First-principles data

formula; space group; system; experiment; functional; remark; static relative permittivity
Ba₂Cu₂SSe₂; C2/m, #12; -; -; DFT-r2SCAN; doubtful; 16.8
Sr₂ZnO₂Br₂; C2/m, #12; (100) in-plane biaxial strain of -1%; -; DFT-r2SCAN; -; 10.4
triclinic magnesium pyrovanadate; -; -; static permittivity 10.5 (polycrystal, microwave dielectric measurement); DFT-r2SCAN; -; 11.8
tetragonal silicon disulfide; I4̄2d, #122; -; -; DFT-PBEsol; -; 7.9